Compound	Symmetry	Theory	Remark	Result	measured
wurtzite InP	P63mc	HSE06	-	calculated min. direct gap 1.48 eV	InP (P63mc): band gap 1.42 eV (nanostructure, 300 K, photoluminescence)
langasite-type calcium tantalum gallium silicate	-	HSE06	-	calculated min. direct gap 5.99 eV; mass density 4.60 g/cm^3; decomposition energy (negative if stable) -6 meV atom⁻¹	density 4.63 g/cm³ (langasite type, single crystal, 298 K)
TmAgW₂O₈	I4̄	HSE06	4f levels left out	calculated min. direct gap 4.08 eV	-
Na₂MgSnS₄	C2	HSE06	-	calculated min. direct gap 3.04 eV	-
TiSi2O6	C2	HSE06	-	calculated min. direct gap 6.21 eV	-
Cu₂HgSnSeS₃	Cm	HSE06	-	calculated min. direct gap 0.71 eV; calculated band-gap energy (incl. SOC) 0.70 eV; mass density 5.76 g/cm^3; decomposition energy (negative if stable) 6 meV atom⁻¹	-
Sr₆YGa(BO₃)₆	R3̄	HSE06	-	calculated min. direct gap 6.53 eV; mass density 4.37 g/cm^3; decomposition energy (negative if stable) -1 meV atom⁻¹	-
SrCaMgBi2	Cmc21	r²SCAN+rVV10	-	calculated min. direct gap 0.86 eV	-